Within DFT-r2SCAN, SnGe6Se3Te4 [R3m] (+1.5% biaxial strain in the (0001) plane) is found to have a calculated band-gap energy of 0.36 eV.

PtIr8 [I4/mmm] was studied in DFT-HSE06, where its mean atomic volume equals 14.1 A^3/atom.

AlCuTe2 [Pmn2_1] was studied in DFT-r2SCAN, where its formation energy equals -0.37 eV atom⁻¹.

USi3 [Pm-3m] was studied in DFT-PBEsol, where its crystallographic density Dx equals 8.466 g/cm^3, its mean NN distance equals 2.817 Å, its lattice parameter a equals 3.984 Å and its mean bond length between the Si site and its 12 nearest neighbours equals 2.817 Å. Experiment gives it a density of 8.15 g/cm³ (L12 type, X-ray) and a = 4.036 Å (diffraction).

U2NBiS2 [P-4m2] was studied in SOGGA (remark: doubtful: it includes the strain energy of another functional's geometry), where its formation energy equals -0.56 eV atom⁻¹.

Within DFT-HSE06, Al3RhMg2 [R-3m] (at 20 GPa) is found to have a mean atomic volume of 14.4 A^3/atom.

HfZr3Se12 [Cm] (+3% uniaxial strain along [010]) was studied in r2SCAN+D3(BJ), where its hole conductivity effective mass (directional harmonic mean) equals 0.676 mₑ, its strain energy equals 8.009 meV per atom and its axial stress under uniaxial loading (tensile positive) equals 3.515 GPa.

Within DFT-HSE06, CdRbSbCl6 [P312] (+2.4% biaxial strain in the (0001) plane) is found to have a mean atomic volume of 34.0 A^3/atom.

NbS2 [R-3m] was studied in r2SCAN+D3(BJ), where its mean atomic volume equals 19.8 A^3/atom.

Within LMBJ, Ag3La3Sb4 [I-43d] is found to have a calculated band-gap energy of 0.65 eV.

ZnPd2Ca2 [Immm] (+5.4% shear strain between [010] and [100]) was studied in HSE12, where its calculated band-gap energy equals 0.00 eV.

PbVO2 [R-3m] was studied in DFT-HSE06, where its calculated band-gap energy equals 0.00 eV.

Within PET-OMAD-S (machine-learned potential), LiCaSb2 [I4/mmm] (on the lattice of CaMgSb2) is found to have an elastic modulus C11 of 39.39 GPa, an elastic modulus C12 of 44.59 GPa, an elastic modulus C13 of 21.50 GPa, an elastic modulus C33 of 24.65 GPa and an elastic modulus C44 of 13.04 GPa.

Within N12, Hf3ZrSe8 [R-3m] is found to have a hole conductivity effective mass (directional harmonic mean) of 0.259 mₑ.

NiCoScGe2 [I-4m2] was studied in SevenNet-0 (machine-learned potential), where its K0 equals 133 GPa.

Within DFT-r2SCAN, Cu5Ni2Rh [C2/m] is found to have a mean atomic volume of 11.5 A^3/atom.

Within DFT-HSE06, K2Sb2SSe3 [P1] is found to have a calculated band-gap energy of 1.99 eV.

CuAg2FeO4 [P2/m] was studied in DFT-PBEsol, where its mean atomic volume equals 11.5 A^3/atom.

TaNbW2 [Pmmm] (+3% biaxial strain in the (001) plane) was studied in DFT-HSE06, where its calculated band-gap energy equals 0.00 eV.

CuV11 [Immm] was studied in DFT-PBEsol, where its wavenumber of the lowest-lying optical phonon at the Brillouin zone centre (negative if imaginary) equals 149.0 cm^-1.

Within r2SCAN+rVV10, LaMnSbO6 [P312] (+2% biaxial strain in the (0001) plane, other dimensions held) is found to have a largest atomic spin magnetic moment of 2.683 μ_B, an orbital moment of the most magnetic element of -0.019 μ_B, a strain energy of 12.94 meV per atom and an average of the two in-plane principal stresses (tension taken as positive) of 7.599 GPa.

Pd2NiCo [P-6m2] was studied in EAM (force field), where its GH equals 50.01 GPa, its Young's modulus (Voigt–Reuss–Hill average) equals 136.2 GPa, its elastic modulus C11 equals 253.3 GPa, its elastic modulus C12 equals 149.8 GPa, its elastic modulus C13 equals 108.4 GPa and its elastic modulus C33 equals 244.3 GPa.

Yb4SiSe3 [Pmmm] was studied in DFT-r2SCAN, where its calculated band-gap energy equals 0.00 eV.

Within rev-vdW-DF2, Pt2LaSrP2 [P-3m1] (-1% biaxial strain in the (0001) plane) is found to have a density of electronic states g(E) within roughly 0.2 eV on either side of the Fermi level of 0.257 states/eV per atom.